crystal, symmetry, method, computed band-gap energy [eV], observed
Zn3Zr2TiN6, Pna21, r2SCANh, 3.52, -
LiCuAsP3, P-1, HSE06, 0.93, -
germanium monoarsenide, #160, HSE06, 0.22, "GeAs (monoclinic layered, C2/m): band gap 0.8 eV (single crystal, 77 K, scanning tunnelling spectroscopy)"
lutetium orthoaluminate, #185, HSE06, 5.63, -